Calculated properties

## KSi$_2$BO$_6$ in I4$_1$/a
r²SCAN+rVV10 results
E$_{form}$: -2.88 eV atom⁻¹

## CsTi2Bi2H in P4/mmm
r²SCAN+rVV10 results
E$_{form}$: -0.44 eV atom⁻¹

## Ba2NiSi in Pbcm
r2SCAN results
E$_{form}$: -0.26 eV atom⁻¹

## CdI2-type GeI2 in P-3m1
r²SCAN+D4 results
E$_{form}$: -0.31 eV atom⁻¹
experiment: formation enthalpy -77.83 kJ/mol (powder, 298 K, solution calorimetry)